Pb2MgSnTe4 in R3m, (11-20)-plane biaxial strain: +2% / DFT (PBEsol) / computed minimum vertical band gap 0.521 eV
Zn3SnTe4 in I-42m / hybrid DFT (HSE06) / computed minimum vertical band gap 1.629 eV
As2S2Se in Pnnm / DFT (r2SCAN) / cell volume per atom 23.3 Å³ per atom
BiFeO3 in R-3c / hybrid DFT (HSE06) / largest single-site spin moment (m_max) 4.248 Bohr magnetons; vs experiment: BiFeO3 (rhombohedrally distorted perovskite, R3c): ordered moment = 4.11 μB (single crystal, for Fe)